Simulation summary

With r²SCAN, we obtain for YAu6 (space group R-3) a ΔEf of -0.42 eV/atom.
With r2SCAN+rVV10, we obtain for HfZrSe3S3 (space group Pm) a formation energy ΔEcp relative to the most competing phases of 12 meV/atom.
With r2SCAN+rVV10, we obtain for Nd4CN3 (space group Pm-3m) (remark: 4f levels left out) a theoretical band-gap energy of 0.00 eV.
Calculations on CsAsO2 (space group Cc) with r2SCAN+rVV10 yield a density ρ of 4.46 g/cc, a formation energy ΔEcp relative to the most competing phases of 56 meV/atom and a cohesive energy per atom of 4.00 eV/atom.
Calculations on AgBI4 (space group I-4) (temperature: 300, bands: hse06, carriers: holes, doping: 19) with derived from HSE06 and from r2SCAN's bands fitted to HSE06's (with spin-orbit coupling) yield a theoretical band-gap energy (incl. SOC) of 3.45 eV.
Calculations on LaGaGe7 (space group Amm2) with r²SCAN yield a mean atomic volume of 23.3 Å³/atom.
Calculations on AuScS2 (space group R-3m) (temperature: 300) with Boltzmann equation in PET-MAD, on a structure that the potential relaxed and DFT didn't yield an average lattice thermal conductivity at 300 K from the Boltzmann transport equation with a machine-learned potential of 8.87 W/m·K, a lattice thermal conductivity along the most conductive direction at 300 K from the Boltzmann transport equation with a machine-learned potential of 10.59 W/m·K, a lattice thermal conductivity along the least conductive direction at 300 K (BTE, machine-learned potential) of 8.02 W/m·K, a max/min LTC anisotropy at 300 K (MLIP-BTE) of 1.32, a mean phonon thermal conductivity κph at 300 K for isotopically pure material (Boltzmann transport, machine-learned force field) of 8.90 W/m·K and a mean relative phonon linewidth at 300 K (BTE, machine-learning potential) of 1.5 %.
With r²SCAN, we obtain for NaSrSn2 (space group Cmcm) a total magnetic moment per atom of 0.00 μ_B/atom.
With r²SCAN, we obtain for AgIO3 (space group Pnma) a ΔEf of -0.30 eV/atom. In experiments on AgIO3 (Pca21), the formation enthalpy is -171 kJ/mol, or -0.355 eV per atom (at 298 K, from a thermochemical table).
Calculations on ordered GeTe0.5Se0.5 (space group P6_3mc) with r2SCAN+rVV10 yield a ΔEf of -0.14 eV/atom.
Calculations on La2MgAl3 (space group R-3m) (element: Al) with GGA-PBE yield a principal component of the electric field gradient at the aluminum nucleus of 1.60 10²¹ V/m², a ηQ(Al) of 0.57, a ²⁷Al nuclear quadrupole coupling constant CQ of 5.67 MHz and a ²⁷Al NQR frequency (±3/2 ↔ ±5/2) of 1.61 MHz.
Calculations on Li2MgF4 (space group Cmmm) with r²SCAN yield a clamped-ion dielectric permittivity ε(∞) of 1.89, a lowest optic-mode frequency ω_opt,min of 66 1/cm, a highest optical phonon frequency for q → 0 including the nonanalytic term of 635 1/cm, a total hyperbolic bandwidth of 335 1/cm and a frequency of the softest polar mode of 66 1/cm.